Simulation summary

[r²SCAN+D4] Ba2AgSbO6 (I4/m), (100)-oriented surface, 11.2 Å film: surface energy = 1.20 J/m2
[HSE06] V-Mo-Pd compound V2MoPd (P4/mmm), (110)-oriented surface, 4.3 Å film: work function = 4.30 eV
[r²SCAN] Mg2SiO4 (P-3m1), Au-on-Si substitution, 1 in 6: substitution energy = 11.18 eV
[HISS] RbZnP (rubidium zinc phosphide) (P63/mmc), (11-20)-oriented surface, 6.1 Å film: calculated band gap = 1.98 eV
[GGA-PBEsol] Sc8Ni6InSn (P2/m): density of states within about 0.4 eV of the Fermi level = 0.694 states/eV per atom, shear modulus (Hill average) = 37.30 GPa, Young's modulus (Hill average) = 100.2 GPa, highest zone-centre vibration of the computed cell = 265.1 cm⁻¹, Poisson's ratio (Hill average) = 0.343, longitudinal speed of sound in a polycrystal = 5.170 km/s
[HSE06] Ga2AlBAs4 (R3m), (11-20)-oriented surface, 5.8 Å film: calculated smallest direct gap = 0.727 eV
[r²SCAN] V-Mo compound VMo4 (C2/m), (010)-oriented surface, 8.7 Å film: mean distance to the nearest neighbour = 2.603 Å, distance between the film's outermost nuclei = 6.480 Å, shortest distance between two atoms = 2.580 Å
[WC] Ba5Co5O14 (barium cobalt oxide) (P-3m1): largest spin moment on one atom = 2.652 μB
[HSE12] La-Sc-Ga compound LaScGa2 (Fm-3m), neutral H in an interstitial position, 32-atom cell: density of states within about 0.4 eV of the Fermi level = 0.323 states/eV per atom
[LDA] M-type YTaO4, La-on-Ta substitution, 1 in 8: calculated widest gap near the Fermi level = 3.542 eV, calculated gap between filled and empty levels = 0.216 eV; vs experiment: undoped YTaO4 (C2/c): optical gap 5.0 eV (single crystal, absorption edge from Tauc plots of polarized transmittance)
[HSE06] Sr5Ge3 (strontium germanide) (I4/mcm): density of states within about 0.4 eV of the Fermi level = 0.347 states/eV per atom
[HSE06+D3] α-MgCl2 (R-3m), sheet, 2 layers: electron affinity = 1.84 eV
[HSEsol] Co-Pt-Ni compound Co2PtNi2 (C2/m), (001)-oriented surface, 4.0 Å film (remark: doubtful: the run may have ended in a false, metastable or unconverged electronic or spin state): work function = 4.22 eV
[r²SCAN] La2ZnSi (lanthanum zinc silicide) (P21/m): volume = 26.8 Å³/atom
[r²SCAN] Ba-Mg-Ga compound BaMg3Ga2 (P-1), neutral vacancy on the Mg sublattice (next to 4 Ga and 5 Mg), 36-atom cell: mean outward shift of the defect site's first shell of neighbours = -0.016 Å, largest shift of a host atom = 0.275 Å
[GGA-PBEsol] ZrCoCu2 (I4/mmm): elastic constant C13 = 128.3 GPa, elastic constant C33 = 231.7 GPa, elastic constant C44 = 84.06 GPa, Poisson's ratio (Hill average) = 0.362, longitudinal speed of sound in a polycrystal = 5.207 km/s, transverse speed of sound in a polycrystal = 2.424 km/s
[GGA-PBEsol] Ga2AlB2P5 (Cm): hole mass (harmonic mean over directions) = 0.283 m_e, median energy of the optical transitions = 4.691 eV, energy of mixing from Ga2Al3P5 and Ga2B3P5 in the Cm structure = 50.54 meV/atom
[r²SCAN] BaAl2S4 (barium aluminum sulfide) (I422), (100)-oriented surface, 15.3 Å film: electron affinity = 2.54 eV
[GGA-PBEsol] In2SnMoO8 (indium tin molybdenum oxide) (Cmmm), neutral Sn-on-In antisite, 24-atom cell (remark: doubtful): net spin moment of the cell = 0.398 μB, largest spin moment on one atom = 0.378 μB
[AM05] Zn2Si3O8 (C2/m): calculated widest gap near the Fermi level = 3.401 eV, calculated gap between filled and empty levels = 3.401 eV
[AM05] RuGa2Al6 (P31m), neutral Al-on-Ga antisite, 27-atom cell: density of states within about 0.4 eV of the Fermi level = 0.297 states/eV per atom
[HSEsol+SOC] Ti6CuSe2 (P-62m): calculated band gap = 0.00 eV
[r²SCAN+rVV10] SrMg6Al2 (P4/mmm), neutral Al vacancy, 72-atom cell: density of states within about 0.4 eV of the Fermi level = 0.412 states/eV per atom
[N12] CsLiHgSe2 (cesium lithium mercury selenide) (I-4m2): hole mass (harmonic mean over directions) = 0.431 m_e, shear modulus (Hill average) = 12.56 GPa, Young's modulus (Hill average) = 31.55 GPa, Poisson's ratio (Hill average) = 0.256, longitudinal speed of sound in a polycrystal = 2.571 km/s, transverse speed of sound in a polycrystal = 1.472 km/s